{"compound": "B4N3P", "space_group": "#8", "system": "silicon atom occupying a boron lattice site (next to 2 N), 1-in-16 replacement", "method": "GFN1-xTB (tight binding)", "remark": "doubtful: this method may have relaxed the cell to another structure than the given one", "theoretical widest gap near the Fermi level [eV]": 1.869, "theoretical gap between filled and empty levels [eV]": 0.000}
{"compound": "Ga2AlN3", "space_group": "#44", "method": "HSE06@PBE", "theoretical widest gap near the Fermi level [eV]": 3.792, "theoretical gap between filled and empty levels [eV]": 3.792, "experiment": "Ga2AlN3 (alloy, P63mc): band gap 4.09 eV (film, photoluminescence peak)"}